Simulation summary

## C1 Ge1 La1 Zn2 [Cmcm], +0.8% biaxial strain in the (001) plane
DFT-PBEsol results
calculated band gap: 0.0 eV

## Mn1 Sb4 [Fmmm]
DFT-r2SCAN results
calculated band gap: 0.0 eV

## Au6 Si1 [R-3m]
DFT-PBEsol results
formation energy from the elements: 0.1 eV atom⁻¹

## CH3N3O2Se [P-1], on the lattice of CH3N3O2S
r2SCAN+D3(BJ)-ATM results
calculated direct gap E_g,dir: 3.943 eV

## Mg2 Se3 Te1 Zn2 [P3m1]
DFT-r2SCAN results
B_0: 51 GPa

## Mo1 Ru8 [I4/mmm]
DFT-r2SCAN results
a: 8.080 Å
lattice parameter c: 3.800 Å
ρ: 12.11 g/cm^3
average nearest-neighbour interatomic distance: 2.671 Å

## KrF2 (krypton(II) fluoride) [Fm-3m], at 4 GPa
rVV10 results
mean atomic volume: 17 A^3/atom

## K2 Pd1 Te2 [Cmc21]
revPBE0 results
strong-absorption onset (α = 10 μm⁻¹): 2.881 eV
real refractive index (589 nm): 2.698
real refractive index (193 nm): 1.693
optical extinction coefficient at a wavelength of 193 nm: 1.446

## Mg3ZnO4 [Pmmm], +1% biaxial strain in the (100) plane
rigid-ion Morse (force field) results
strain-induced change in total energy: 2.009 meV/atom
average in-plane stress (tensile positive): 3.379 GPa

## 10H-zinc(II) sulfide
DFT-r2SCAN results
a: 3.809 Å
lattice parameter c: 31.11 Å
ρ: 4.138 g/cm^3
average nearest-neighbour interatomic distance: 2.333 Å
distance from sulfur to the closest atom in its first coordination shell: 2.332 Å
longest S bond length in the first coordination shell: 2.338 Å
experimental value: a = 3.824, c = 31.2 Å (wurtzite 10H); ZnS (wurtzite, P63mc): density 4.075 g/cm³

## B1 Hf1 Ir6 Zr1 [F-43m], +3% biaxial strain in the (001) plane
rSCAN results
DOS within ~0.2 eV of E_F: 0.404 states/eV per atom

## CdCoAl4O8 [F-43m]
PBEsol+SOC results
largest single-site spin moment (m_max): 2.536 μ_B
largest orbital moment magnitude on any atom: 0.177 μ_B

## Co5 Ni3 [Cmmm], +2.25% uniaxial strain along [100]
WC results
calculated band gap: 0.0 eV

## As2 Ca3 Cu3 Sb1 [P-62m]
MS1 results
formation energy from the elements: -0.7 eV atom⁻¹

## Ba3 O1 Si1 [Pm-3m], on the lattice of Sr3SiO
DFT-HSE06 results
calculated band gap: 0.0 eV
experimental value: unstrained Ba3 O1 Si1 (orthorhombic inverse perovskite, Pnma): band gap 0.62 eV (ceramic, 300 K, diffuse reflectance)

## TaNbRu2Cu4 [Pmm2]
DFT-r2SCAN results
DOS within ~0.2 eV of E_F: 0.646 states/eV per atom